DFT results

DFT-r2SCAN run on orthorhombic Ga₂Fe₅Si [#59] finished: formation enthalpy = -0.06 eV per atom
DFT-r2SCAN run on monoclinic V₂U₂O₁₁ [#14] finished: formation enthalpy = -2.89 eV per atom
DFT-r2SCAN run on Th2C2Bi [C2/c] finished: formation enthalpy = -0.61 eV per atom
DFT-r2SCAN run on Li4AgF5 [R-3m] finished: formation enthalpy = -2.75 eV per atom
DFT-r2SCAN run on tetragonal Ga₃Hf₅ [#140] finished: formation enthalpy = -0.45 eV per atom; vs experimental value: Ga3Hf5 (P63/mcm): formation enthalpy -363.2 kJ/mol (298 K, direct synthesis calorimetry)
DFT-r2SCAN run on monoclinic Zn₂BO₄H [#4] finished: formation enthalpy = -1.84 eV per atom; vs experimental value: formation enthalpy -3030 kJ/mol for Zn4B2H2O8, or -1.963 eV/atom (powder, solution calorimetry in hydrochloric acid)
DFT-r2SCAN run on tetragonal BeCu₂SiTe₄ [#82] finished: formation enthalpy = -0.21 eV per atom
DFT-r2SCAN run on rorisite (CaClF) [#129] finished: formation enthalpy = -3.52 eV per atom